Eu5Sn3S12 (Pmc21): calculated and measured properties

Density
- experiment: 5.4 g/cm³ (orthorhombic Pm2_1b, single crystal, X-ray density)
- experiment: 5.46 g/cm³ (orthorhombic, from X-ray cell)
- experiment: 5.28 g/cm³ (orthorhombic, directly measured)
- experiment: 5.536 g/cm³ (orthorhombic, from X-ray cell)
- calculated, r2SCAN: 5.4 g/cm³

Volume
- experiment: 22.83 Å³/atom (diffraction)
- calculated, r2SCAN: 23.08 Å³/atom